How well do first-principles methods describe face-centered cubic Pr?

Volume
- calculated, r²SCAN+rVV10: 35.78 Å³/atom
- calculated, r2SCAN meta-GGA: 36.6 Å³/atom
- measured: 34.37 Å³/atom (diffraction)

Density
- calculated, r2SCAN meta-GGA: 6.38 g/cm³
- calculated, r²SCAN+rVV10: 6.54 g/cm³
- measured: 6.805 g/cm³ (β, fcc, calculated from cell dimensions)